First-principles data

LiOH (space group #129), atomically thin sheet, 4L; PBE+D3(BJ); electron affinity (EA): 1.04 eV
zinc-blende SiGe (space group #216), (110) surface, 9.9 Å film with H-terminated surfaces; HSE06@PBE; ionisation energy: 4.85 eV
Al2Ga3As4Sb (space group #44), (010) surface, 4.1 Å thick layer; DFT-PBEsol (remark: doubtful: it includes the strain energy of another functional's geometry); E_surf: 0.59 J/m²
GaInN2 (space group #8); HSE06@PBE; computed largest Eg near the Fermi energy: 1.468 eV; computed energy of the lowest unoccupied state relative to the highest occupied state: 1.468 eV; vs experimental value: In0.5Ga0.5N (alloy, wurtzite, P63mc): band gap = 1.75 eV (film, 295 K, optical absorption)